Computed values

Formula	Symmetry	Case	Functional	Remark	Result	experimental value
monoclinic Nb1 Se6 Sn2	C2/m	-	PBE+D3(BJ)	-	volume 24.4 Å³/atom	-
TiMo3N4	P-3m1	-2% biaxial strain in the (0001) plane	LDA	-	volume 9.2 Å³/atom	-
rhombohedral InGaZnO$_4$ (indium gallium zinc oxide)	R3m	ε_[0001] = -1%, uniaxial	PBEsol	-	lattice constant a 3.328 Å; lattice constant c 25.54 Å; density 6.381 g/cm³; mean distance to the nearest neighbour 1.981 Å; shortest distance from Ga to its first shell of neighbours 1.922 Å; longest distance from Ga to its first shell of neighbours 1.963 Å	InGaZnO4 (amorphous): density = 5.9 g/cm³ (film, X-ray reflectivity)
BN (boron nitride)	-	free-standing 2D crystal, uniaxial ε = +2.4% along the shortest lattice translation	non-SCC DFTB+LJ (tight binding)	without LO-TO splitting	top optical phonon 1381 cm-1	-
trigonal C1 Ge1 Sn2	P3m1	-	PET-MAD-S 1.6 (machine-learned potential)	without LO-TO splitting	top optical phonon 550 cm-1	-
HfTiO4	P4/nbm	-	GW (G0W0 from PBE)	-	theoretical smallest direct gap 4.778 eV	-
kagome LuMn$_6$Sn$_6$	-	-	r2SCAN	-	density of states within about 0.4 eV of the Fermi level 0.528 states/eV per atom; spin polarisation near the Fermi level -13.39 %; largest spin moment on one atom 2.623 μB	ordered moment = 2.14 μB (for Mn, 2 K, neutron diffraction)
orthorhombic Ba1 Hf1 O6 Sr1 Zr1	Pmmm	-	HSE03	-	theoretical smallest direct gap 4.799 eV	-
tetragonal SnS$_2$ (stannic sulfide)	I$\bar{4}$2d	-	PBE	-	volume 30.8 Å³/atom	-
tetragonal F2 S2 Yb1 Zr1	P4mm	-	SevenNet-0 (machine-learned potential)	-	elastic constant C44 45.61 GPa	-
tetragonal Ba1 C1 Fe1 O2	P4/mmm	-	LAK	-	density of states within about 0.2 eV of the Fermi level 0.151 states/eV per atom; spin polarisation near the Fermi level 14.92 %; largest spin moment on one atom 3.261 μB	-
cubic Cd4 S3 Te1	P$\bar{4}$3m	-	Stillinger-Weber (force field)	-	volume 27.0 Å³/atom	-
trigonal Al1 B1 N1 P1	P3m1	-2% (0001) biaxial strain	PBEsol	-	lowest optical phonon at the zone centre (negative if imaginary) 179.6 cm⁻¹	-
trigonal Pt1 Sn2 Zn1	P$\bar{3}$m1	-	PBE	-	volume 22.2 Å³/atom	-
rhombohedral Bi2 Fe1 O6 Sc1	R3	-	MACE-MPA-0 (machine-learned potential)	-	volume 13.7 Å³/atom	-
WSSe	P-3m1	-	rev-vdW-DF2	-	volume 19.5 Å³/atom	-